orthorhombic FeTeSe in Pmn2₁, No. 31, biaxially strained by -1% in the (001) plane
functional: GLLB-SC
computed bandgap energy: 0.6 eV

tetragonal RbYCdN₂ in P4̄m2, No. 115
functional: DFT-HSE06
computed bandgap energy: 1.0 eV

MgPdTe4 in P21/c, -1% biaxial strain in the (010) plane
functional: DFT-r2SCAN
computed bandgap energy: 0.0 eV

triclinic GeSiS₂Se₂ in P1, No. 1, P1 ordered phase, 67% dissimilar pairs
functional: DFT-r2SCAN
computed bandgap energy: 2.2 eV

monoclinic Cu₂ScAlO₄ in C2/m, No. 12
functional: mBJ
computed bandgap energy: 2.1 eV

cubic WTe₂ in Pa3̄, No. 205
functional: HSEsol
computed bandgap energy: 0.0 eV
experiment: WTe2 (1T' monolayer, Pmn21): band gap 0.06 eV (monolayer, film, doped, ARPES)

monoclinic Zn₂SnGeN₄ in Pc, No. 7, +0.75% uniaxial deformation along [001]
functional: DFT (LDA)
computed bandgap energy: 0.9 eV

CaMg2Sb2 in P-3m1, +1% uniaxial strain along [11-20], other dimensions held
functional: TASK
computed bandgap energy: 1.9 eV

zinc blende CdS in F4̄3m, No. 216
functional: GW (G₀W₀@PBEsol)
computed bandgap energy: 1.9 eV
experiment: band gap 2.42 eV (sphalerite, 298 K)

monoclinic Na₂MnFeF₆ in C2/m, No. 12
functional: HSE03
remark: not the ground state
computed bandgap energy: 3.0 eV

SrMgSe2 in R-3m, +1.5% biaxial strain in the (0001) plane
functional: GW (G₀W₀@PBE)
computed bandgap energy: 3.4 eV

tetragonal NbO₂ in I4₁/a, No. 88, -1.6% uniaxial deformation along [001]
functional: HSE06@PBE
computed bandgap energy: 1.0 eV
experiment: NbO2 (distorted rutile (low-temperature tetragonal), I41/a): band gap 0.57 eV (film, 20 nm, FTIR reflectance and transmittance)

hexagonal YCl₃ in P6₃/m, No. 176, at p = 1 GPa
functional: DFT-PBEsol
computed bandgap energy: 4.0 eV

rhombohedral InAlN₂ in R3̄m, No. 166
functional: DFT-PBE
computed bandgap energy: 2.0 eV
experiment: Al0.5In0.5N (alloy, wurtzite, P63mc): optical gap 2.56 eV (film, sputtered on sapphire, degenerate n-type 10^20-10^21 cm-3, Burstein-Moss shifted)

tetragonal Ba₂ZrTiO₆ in P4mm, No. 99, P4mm starting geometry
functional: DFT-HSE06
computed bandgap energy: 3.8 eV
experiment: Ba2ZrTiO6 (alloy, Pm-3m): band gap 3.3 eV (diffuse reflectance)

orthorhombic CaMgS₂ in Imma, No. 74
functional: DFT-PBEsol
computed bandgap energy: 2.3 eV